Calculated properties

compound	space group	case	functional	remark	result	observed
ferroelectric LiTaO3	R3c, #161	-1.5% uniaxial strain along [11-20]	DFT-PBE	-	lowest zone-center optical phonon frequency (negative if imaginary) 136.4 cm^-1	-
RbCuF3	Pm-3m, #221	-	optB86b-vdW	-	electronic density of states near the Fermi level (within about 0.4 eV) 0.352 states/eV per atom	-
NbWCN	P3m1, #156	+1.5% biaxial strain in the (0001) plane	DFT-PBE	-	calculated electronic band gap 0.0 eV	-
BaAgBi	P6_3/mmc, #194	-	DFT (r2SCAN)	-	atomic volume 33 Å^3/atom	volume = 32.39 Å³/atom (diffraction)
2H-SiC	P6_3mc, #186	-0.5% uniaxial strain along [11-20]	DFT-PBEsol	-	cell parameter a 3.076 angstrom; lattice constant c 5.053 angstrom; calculated density 3.226 g/cm3; avg. NN distance r_NN 1.880 angstrom; shortest bond length from C to its first coordination sphere 1.880 angstrom; maximum first-shell C–neighbour separation r_max 1.897 angstrom	unstrained SiC (2H wurtzite, P63mc): density = 3.2 g/cm³ (single crystal, X-ray density, X-ray diffraction); unstrained SiC (α, hexagonal, P63mc): a = 3.082, c = 5.039 Å
In4PAs3	Cmm2, #35	-	PET-OMAD-S+D3(BJ) (machine-learned potential)	-	lowest zone-center optical phonon frequency (negative if imaginary) 47.68 cm^-1	-
RbH8AlN4	P4/n, #85	-	HSE06@PBE	-	calculated E_g^dir 4.739 eV	-
Zn4S3O	P3m1, #156	+2% biaxial strain in the (0001) plane	DFT-PBEsol	-	cell parameter a 3.734 angstrom; lattice constant c 11.71 angstrom; calculated density 4.388 g/cm3; avg. NN distance r_NN 2.198 angstrom; shortest bond length from Zn to its first coordination sphere 1.950 angstrom; maximum first-shell Zn–neighbour separation r_max 2.326 angstrom	-
Mn3TeO6	R-3	-2% biaxial strain in the (0001) plane	DFT-PBE	not the ground state	calculated electronic band gap 0.0 eV	unstrained Mn3TeO6 (R-3): band gap = 2.6 eV (powder, UV-vis diffuse reflectance)
trigonal Se	P3_221, #154	at 6 GPa	PBE+D3(BJ)	-	ΔV/V -13.53 %	-
MoWN2	P-3m1, #164	-	DFT (LDA)	-	calculated electronic band gap 0.0 eV	-
RbK2Ni2O4	Cmcm, #63	-	PBE+U	-	cell parameter a 6.193 angstrom; lattice constant b 9.222 angstrom; lattice constant c 10.71 angstrom	-
half-Heusler MgPtSb	F-43m, #216	-	SCAN	doubtful: it includes the strain energy of another functional's geometry	formation energy per atom -0.9 eV atom⁻¹	-
wurtzite MnO	-	no spin	DFT-PBE	doubtful: it includes the strain energy of another functional's geometry	E − E_FM (FM-initialized reference) 459.6 meV per Mn atom	-
Sb2Ge3O9	-	2D sheet	DFT-PBEsol	-	conduction band minimum below the vacuum level 2.3 eV	-
K3CuMnO4	Cmcm, #63	-	DFT (r2SCAN)	-	maximum site-projected spin moment 3.610 μ_B	-
w-BN	P6_3mc, #186	-	DFT-PBE	-	conduction-band effective mass 0.42 m_0	-
IrAl3	C2/m, #12	-	PET-OMat-S (machine-learned potential)	-	formation energy per atom -0.5 eV atom⁻¹	-
Ni3Ag3Sn2	Pm, #6	-	DFT (r2SCAN)	doubtful: it includes the strain energy of another functional's geometry	formation energy per atom 0.1 eV atom⁻¹	-
Sc2Bi2AsCl	P3m1, #156	on the lattice of Lu2Bi2AsCl	r2SCAN+D3(BJ)	-	avg. NN distance r_NN 2.890 angstrom; first-shell ⟨d⟩ at the Sc site 3.133 angstrom	-
NaSn3	Pm-3m, #221	-1.2% uniaxial strain along [001]	MACE-MPA-0 (machine-learned potential)	-	atomic volume 27 Å^3/atom	-
rock-salt PbSe	-	started as Pnma	rev-vdW-DF2	-	calculated density 8.099 g/cm3; avg. NN distance r_NN 3.084 angstrom; cell parameter a 6.168 angstrom; minimum nearest-neighbour distance for Pb 3.084 angstrom	density = 8.15 g/cm³ (cubic), a = 6.12 Å (rock-salt, 300 K)
CdGeSb2Se5	P3m1	-	HSE06@PBE	doubtful: the step to a band edge, which was taken from another method's bands, may not hold here	calculated electronic band gap 0.5 eV	-
CsI	Pm-3m, #221	on the lattice of TlI	DFT-PBE	-	Poisson's ratio ν_H in the Hill approximation 0.295; polycrystalline P-wave velocity 3.090 km/s; aggregate shear-wave velocity V_S 1.665 km/s; θ_D from the mean sound velocity 162.9 K	unstrained CsI (CsCl structure, Pm-3m): transverse speed of sound = 1.267 km/s (polycrystal, derived from elastic constants and density, VRH average), Debye temperature = 126.2 K (0 K, from elastic constants, low-temperature limit); unstrained CsI (CsCl type, Pm-3m): Poisson's ratio = 0.26, longitudinal speed of sound = 2.225 km/s (286 K, Hill average of single-crystal elastic constants, ultrasonic pulse)
GeS	R3m, #160	-	optB88-vdW	-	calculated electronic band gap 0.6 eV	GeS (Pnma): band gap = 1.8 eV (300 K)
Pt2GeSi	Pmn2_1, #31	+2% biaxial strain in the (010) plane	DFT-PBE	doubtful: it includes the strain energy of another functional's geometry	strain energy -0.862 meV per atom	-
KBBF (KBe2BO3F2)	-	-1.5% biaxial strain in the (0001) plane	DFT-PBE	-	lowest zone-center optical phonon frequency (negative if imaginary) 70.05 cm^-1; average electronic part of the relative permittivity 2.153; n_avg (long-wavelength limit, mean over directions) 1.467; Δn (n_e − n_o) -0.086	unstrained KBe2BO3F2 (R32): refractive index = 1.41 (at 400 nm, along c), size of the birefringence = 0.0848 (single crystal, at 546 nm)
defect chalcopyrite HgAl2Te4	-	on the lattice of HgGa2Te4	HSE06@PBE	-	calculated electronic band gap 1.8 eV	-
BaBi2Te4	-	2D sheet	PBE0@PBE	-	conduction band minimum below the vacuum level 4.2 eV	-
Cd2HgZnS4	P3m1, #156	+1.6% biaxial strain in the (0001) plane	GW (G₀W₀@PBE)	-	calculated electronic band gap 1.2 eV	-
Mg2HfSnO6	R3, #146	-	DFT-PBE	-	atomic volume 12 Å^3/atom	-
MnRh6Co	P-6m2, #187	-3.6% uniaxial strain along [1-100]	MACE-MPA-0 (machine-learned potential)	-	atomic volume 14 Å^3/atom	-